DFT results

[HSE06] SrCu2O2 in I41/amd: computed lowest direct bandgap = 3.259 eV, orientationally averaged effective hole mass (harmonic average) = 0.829 m0 [experiment: band gap 3.2 eV (p-type)]
[HSE06] orthorhombic Sr3SiO in Imma, orthorhombic, +1% biaxial strain in the (100) plane: computed lowest direct bandgap = 0.630 eV, ΔE vs. the undeformed cell = 1.707 meV/atom, mean in-plane stress (negative in compression) = 1.142 GPa [experiment: Sr3SiO (Pnma): optical gap 0.84 eV (from a Tauc plot for a direct gap, at room temperature, by diffuse reflectance, on a pressed powder)]
[vdW-DF-cx] triclinic C6H6In2I2Se4 in P-1, triclinic, at 1 GPa: computed lowest direct bandgap = 2.372 eV
[HSE06] tetragonal YTaN2O in P4mm, tetragonal: computed lowest direct bandgap = 2.646 eV [experiment: YTaN2O (alloy, Pnma): band gap 2.1 eV (diffuse reflectance)]